DFT results

Calculations on MnPbSeTe (No. 99) with HSE06 (remark: not the ground state) yield a largest spin moment on one atom of 4.600 μB.

With PET-MAD-S 1.6 (machine-learned potential), we obtain for Ra₂AsI (No. 166) a bulk modulus of 20 GPa.

Calculations on Pb3Sn2SeTe4 (R-3m) with PBEsol yield a shear modulus (Hill average) of 29.28 GPa, a Young's modulus (Hill average) of 72.81 GPa, an elastic constant C11 of 84.91 GPa, an elastic constant C12 of 20.81 GPa and an elastic constant C13 of 36.28 GPa.

Calculations on K₂Mg₂Si₂O₇ (No. 162) with LAK yield a calculated smallest direct gap of 6.262 eV.

With r2SCAN, we obtain for In₄N₂PSb (No. 156) (remark: without LO-TO splitting) a highest zone-center phonon of 509 cm-1.

With r2SCAN-L, we obtain for KHS (No. 87) a volume of 20 Å³/atom.

Calculations on FeCo₂PdN (No. 123) with HSE06 yield a volume of 12 Å³/atom.

Calculations on MgB2GeN4 (I-42m) (+2.4% uniaxial strain along [100], other dimensions held) with rev-vdW-DF2 yield an energy relative to the unstrained cell of 4.849 meV/atom and a uniaxial stress, positive in tension of 8.055 GPa.

Calculations on LaNiSb (No. 194) with optB88-vdW yield a volume of 24 Å³/atom.

With HSE06, we obtain for Sr₃Sc₄O₉ (No. 166) a formation energy of -3.4 eV/atom.

Calculations on MgZn2CdS2Se2 (Pm) with PBEsol yield a static dielectric constant of 9.

Calculations on Cs₂AgAuTiS₄ (No. 21) (at 1 GPa) with r2SCAN yield a longest distance from Ag to its first shell of neighbours of 2.548 Å and a change in volume of -3.218 %.

With r2SCAN, we obtain for Al3BN4 (P-43m) (+1% biaxial strain in the (110) plane) (remark: without LO-TO splitting) a highest zone-center phonon of 778 cm-1.

Calculations on V₂Pd (No. 129) (at 6 GPa) with r2SCAN yield a calculated band gap of 0.0 eV.

With PBEsol, we obtain for Nb₃Ru₄Mo (No. 123) a lowest optical phonon at the zone centre (negative if imaginary) of 68.92 cm⁻¹.

With r2SCAN+SOC, we obtain for TaMo₆ (No. 166) (-1% biaxial strain in the (0001) plane) a density of states within about 0.2 eV of the Fermi level of 0.461 states/eV per atom, an energy relative to the unstrained cell of 4.024 meV/atom and a mean in-plane stress, positive in tension of -4.085 GPa.

With PET-OMat-S (machine-learned potential), we obtain for Rb₂K₂BeAsP (No. 160) (-1% uniaxial strain along [11-20]) an energy relative to the unstrained cell of 0.272 meV/atom and a uniaxial stress, positive in tension of -0.235 GPa.

Calculations on TaMoCN (No. 160) with r2SCAN yield a volume of 11 Å³/atom.

With r2SCAN, we obtain for Ti2Nb2VN5 (P3m1) a density of states within about 0.2 eV of the Fermi level of 0.490 states/eV per atom.

Calculations on Ba₃In₂O₆ (No. 139) (-1% biaxial strain in the (110) plane) with MACE-MPA-0 (machine-learned potential) yield an energy relative to the unstrained cell of 1.989 meV/atom and a mean in-plane stress, positive in tension of -1.795 GPa.

Calculations on Hg4ZnSSe4 (R3m) with MACE-MPA-0 (machine-learned potential) yield a shear modulus (Hill average) of 14.07 GPa, a Young's modulus (Hill average) of 38.11 GPa, an elastic constant C11 of 65.06 GPa, an elastic constant C12 of 32.07 GPa, an elastic constant C13 of 29.20 GPa and an elastic constant C33 of 81.21 GPa.

Calculations on PdPtNi₈ (No. 83) with HSE06 (remark: doubtful: it relaxed to a cell whose proportions differ from the given one's by over 8%) yield a volume of 12 Å³/atom.

With DSH, we obtain for Sr2Al2Si2PN5 (P1) a calculated smallest direct gap of 4.322 eV.

With PBEsol, we obtain for GeS₂ (No. 43) a volume of 27 Å³/atom. Experiment gives it a volume of 24.82 Å³/atom (diffraction).